Computed values

[PET-OMAD-S+D3(BJ) (machine-learned potential)] ZnAl2O4 spinel [Fd-3m], -2.4% biaxial strain in the (001) plane: volume = 9.1 Å³/atom; vs expt.: unstrained ZnAl2O4 (Fd-3m): volume 9.44 Å³/atom (diffraction)
[rev-vdW-DF2] CMo2Nb2P3 [#156]: volume = 14.0 Å³/atom
[DFT-PBEsol] CaMg2AsBi [P3m1]: volume = 26.1 Å³/atom
[optB88-vdW] S3SeVW [#156]: net moment = 0.14 μB/atom
[MEAM (force field)] AlN [Fm-3m], +1% uniaxial strain along [111]: lowest optical phonon at the zone centre (negative if imaginary) = 427.0 cm⁻¹
[DFT-PBE] CoGa5Y [#123], (001) plane strained biaxially by +1.5%: volume = 17.8 Å³/atom
[DFT-PBE] AlB2-type CaGa2: calculated band gap = 0.00 eV
[vdW-DF2] Al2BGaN4 [#156]: calculated smallest direct gap = 3.878 eV
[DFT-PBEsol] AgIn [Imma]: density of states within about 0.4 eV of the Fermi level = 0.315 states/eV per atom
[PBE+D3(BJ)] W3MoSe6Te2 [P3m1]: hole mass (harmonic mean over directions) = 0.969 m_e
[DFT-PBEsol] Ag6CSe [#187], under 12 GPa: calculated band gap = 0.00 eV
[DFT-PBEsol] Hf2N6Ti3V [#8], +0.5% strain applied along the [001] axis: longest distance from Hf to its first shell of neighbours = 2.243 Å, mean transverse strain = -0.121 %
[vdW-DF2] Cr2Se2Te [#160], at the lattice parameters of V2Se2Te: calculated band gap = 0.00 eV
[DFT-PBE] La2ScLuO6 [P4/mmm]: density = 6.885 g/cm³, mean distance to the nearest neighbour = 2.225 Å, lattice constant a = 4.158 Å, lattice constant c = 8.282 Å, mean distance from the Lu site to its 6 nearest neighbours = 2.094 Å
[DFT-PBE] fcc titanium: elastic constant C44 = 57.91 GPa, Poisson's ratio (Hill average) = 0.346, longitudinal speed of sound in a polycrystal = 5.835 km/s; vs expt.: Ti (P63/mmc): Poisson's ratio 0.35 (298 K), longitudinal speed of sound 6100 m/s (typical value)
[DFT-PBEsol] HfNbO6Pb2 [#123]: lattice constant a = 4.074 Å, lattice constant c = 8.146 Å, density = 9.604 g/cm³, mean distance to the nearest neighbour = 2.193 Å
[GW (G₀W₀@PBEsol)] CuBr-IV [P4/nmm]: calculated smallest direct gap = 1.756 eV; vs expt.: CuBr (F-43m): band gap 2.94 eV (298 K)
[MACE-MPA-0 (machine-learned potential)] HfTa2NbN4 [P3m1], P3m1 order with 10% unlike pairs: shear modulus (Hill average) = 168.0 GPa, Young's modulus (Hill average) = 430.6 GPa, elastic constant C11 = 614.3 GPa, elastic constant C12 = 244.7 GPa, elastic constant C13 = 196.8 GPa, elastic constant C33 = 486.2 GPa
[DFT-PBE] AgCuIn2Se4 [Ama2]: energy of formation = -0.39 eV/atom
[MACE-MPA-0 (machine-learned potential)] ordered PbSe0.5Te0.5 [#26], (100) plane strained biaxially by +1.5%: energy relative to the unstrained cell = 2.142 meV/atom, mean in-plane stress, positive in tension = 0.658 GPa
[DFT-r2SCAN] FeInO3 [#167]: net moment = 0.91 μB/atom
[PET-OMAD-S (machine-learned potential)] BiCd2 [#191]: elastic constant C44 = 3.11 GPa, Poisson's ratio (Hill average) = 0.446, longitudinal speed of sound in a polycrystal = 2.586 km/s, transverse speed of sound in a polycrystal = 0.809 km/s, elastic Debye temperature = 93.93 K
[DFT-PBEsol] B2CLi2Y [#139]: density = 3.013 g/cm³, mean distance to the nearest neighbour = 1.928 Å, lattice constant a = 3.525 Å, lattice constant c = 12.10 Å, mean distance from the Li site to its 4 nearest neighbours = 2.366 Å
[PBE+D3(BJ)] MoSeTe [P-6m2], -1% biaxial strain in the (0001) plane: lowest optical phonon at the zone centre (negative if imaginary) = 32.17 cm⁻¹
[DFT-PBEsol] AgCdCu [#74], (010) plane strained biaxially by -1%: longest distance from Cd to its first shell of neighbours = 3.263 Å, strain normal to the (010) plane = 1.221 %
[DFT-PBEsol] MoNa2O6Zr [#146] (remark: doubtful): lattice constant c = 13.75 Å, mean distance from the Zr site to its 6 nearest neighbours = 2.090 Å
[DFT-PBE] Pb2TiTaO6 [P4/mmm], -0.8% uniaxial strain along [110] (remark: doubtful): largest spin moment on one atom = 0.352 μB
[SevenNet-0 (machine-learned potential)] ZrN [P63/mmc], +1% uniaxial strain along [0001], other dimensions held: energy relative to the unstrained cell = 1.938 meV/atom, uniaxial stress, positive in tension = 4.846 GPa
[DFT-PBEsol] titanium mononitride, (110) plane strained biaxially by +1.5%: density of states within about 0.2 eV of the Fermi level = 0.402 states/eV per atom, mean Fermi velocity = 7.292 10⁵ m/s
[DFT (LDA)] Ga6In2Se5Te3 [#156], +1.2% [1-100]/[0001] shear strain: calculated smallest direct gap = 0.293 eV
[DFT (LDA)] HfPtS4 [P2/m], +1.6% uniaxial strain along [001] (remark: doubtful): hole mass (harmonic mean over directions) = 0.615 m_e
[DFT-PBE] zinc-blende boron phosphide [#216], (111) plane strained biaxially by -4.5%: volume = 10.8 Å³/atom; vs expt.: unstrained BP (F-43m): volume 11.68 Å³/atom (diffraction)